Computed values

Ca3ZnO (Pm-3m) was studied in r²SCAN, where its energy of formation equals -1.33 eV per atom.

Within r²SCAN, Al₃Pd₅ (Pbam, No. 55) is found to have an energy of formation of -0.85 eV per atom.

Bi₂K₂O₅ (Ima2, No. 46) was studied in r2SCAN+rVV10, where its energy of formation equals -1.40 eV per atom.

Within r²SCAN, ScCu4In (F-43m) is found to have an energy of formation of -0.30 eV per atom.

Nb₂LaNaO₇ (I-4m2, No. 119) was studied in r²SCAN, where its energy of formation equals -3.06 eV per atom.

Within r²SCAN, zinc blende copper(I) chloride (F-43m, No. 216) is found to have an energy of formation of -0.55 eV per atom. As measured, it has a formation enthalpy of -134.7 kJ/mol (zincblende, 298 K).

Cu5Cr2O10 (P-1) was studied in r²SCAN, where its energy of formation equals -1.21 eV per atom.

Within r2SCAN+rVV10, Al₂Ag₂Te₃S (C2, No. 5) is found to have an energy of formation of -0.50 eV per atom.

Li2CeN2 (P-3m1) was studied in r2SCANh, where its energy of formation equals -1.12 eV per atom.

BeZnTe₂ (P-4m2, No. 115) was studied in r2SCAN+rVV10, where its energy of formation equals -0.48 eV per atom.

LuSnSbO6 (P312) was studied in r²SCAN, where its energy of formation equals -2.17 eV per atom.

Ni₄Ti₃As₄ (Immm, No. 71) was studied in r²SCAN, where its energy of formation equals -0.67 eV per atom.

Within r²SCAN, W₃V (Fm-3m, No. 225) is found to have an energy of formation of -0.09 eV per atom.

Co₃LuB₂ (P6/mmm, No. 191) was studied in r²SCAN, where its energy of formation equals -0.44 eV per atom.

Heusler FeCo₂Ge (Fm-3m, No. 225) was studied in r²SCAN, where its energy of formation equals -0.20 eV per atom. Measurements on it find a formation enthalpy of -46.39 kJ/mol (powder, 298 K, high-temperature direct synthesis calorimetry).

Within r²SCAN, Ti₆N₅ (C2/m, No. 12) is found to have an energy of formation of -1.85 eV per atom.